Calculated properties

Mg3Rh2Zn4 [No. 12] was studied in PET-OMat-S (machine-learned potential), where its heat of formation equals -0.34 eV atom⁻¹.
Within r²SCAN, O6Se2Te [No. 14] is found to have a heat of formation of -0.81 eV atom⁻¹.
Within MACE-MPA-0 (machine-learned potential), Na4NpO5 [No. 87] is found to have a heat of formation of -2.36 eV atom⁻¹. As measured, it has a formation enthalpy of -2300 kJ/mol (298.15 K, solution calorimetry).
Within rVV10, PdTe8TiZr2 [No. 6] is found to have a heat of formation of -0.61 eV atom⁻¹.
Within r²SCAN, In3Pd [No. 63] is found to have a heat of formation of -0.33 eV atom⁻¹.
Ga2AlAs3 [P31m] was studied in r²SCAN, where its heat of formation equals -0.50 eV atom⁻¹.
As4SSc5 [No. 87] was studied in GGA-PBEsol, where its heat of formation equals -1.56 eV atom⁻¹.
AlC3Ti2W2 [No. 186] was studied in TPSS, where its heat of formation equals -0.56 eV atom⁻¹.
Mo2Nb4W3 [No. 164] was studied in mBEEF (remark: doubtful: it includes the strain energy of another functional's geometry), where its heat of formation equals -0.10 eV atom⁻¹.
Within MACE-MPA-0 (machine-learned potential), Al2MoRu3 [No. 65] is found to have a heat of formation of -0.49 eV atom⁻¹.
Co2GeMn [No. 123] was studied in r²SCAN, where its heat of formation equals -0.22 eV atom⁻¹. Experiment gives Co2GeMn (Fm-3m) a formation enthalpy of -127 kJ/mol (give or take 0.031, at 298 K, by direct synthesis calorimetry).
Within PET-MAD-S 1.6 (machine-learned potential), VMo3 [Immm] is found to have a heat of formation of -0.11 eV atom⁻¹.
Within SCAN, beta-magnesium molybdate (remark: doubtful: it includes the strain energy of another functional's geometry) is found to have a heat of formation of -2.56 eV atom⁻¹. Measurements on it find a formation enthalpy of -329.9 kcal/mol (298 K).
Within r²SCAN, AsRhSr [No. 194] is found to have a heat of formation of -0.93 eV atom⁻¹.
HfNiPd [No. 107] was studied in mBEEF (remark: doubtful: it includes the strain energy of another functional's geometry), where its heat of formation equals -0.64 eV atom⁻¹.
AlInIr2O8 [No. 2] was studied in r²SCAN, where its heat of formation equals -1.52 eV atom⁻¹.
Within MS1, Ge4HfNb2Sc4Ti [No. 121] (remark: doubtful: it includes the strain energy of another functional's geometry) is found to have a heat of formation of -0.71 eV atom⁻¹.
Ag2CuSbSe4 [I-42m] was studied in GGA-PBEsol, where its heat of formation equals -0.08 eV atom⁻¹.
Within TM, Pb4CdS5 [I4] (remark: doubtful: it includes the strain energy of another functional's geometry) is found to have a heat of formation of -0.59 eV atom⁻¹.
B4TiZr [No. 191] was studied in HSE (remark: doubtful: it includes the strain energy of another functional's geometry), where its heat of formation equals -1.12 eV atom⁻¹.
Within GGA-PBEsol, AuCu2NiSn2 [No. 12] is found to have a heat of formation of -0.13 eV atom⁻¹.
Within GGA-PBEsol, PtSi2Ti2 [No. 127] is found to have a heat of formation of -0.97 eV atom⁻¹.
Within r²SCAN, Li6P2Te7Se [Pm] is found to have a heat of formation of -0.62 eV atom⁻¹.
MgHfNi2Bi2 [I-42d] was studied in rev-vdW-DF2 (remark: doubtful: it includes the strain energy of another functional's geometry), where its heat of formation equals -0.33 eV atom⁻¹.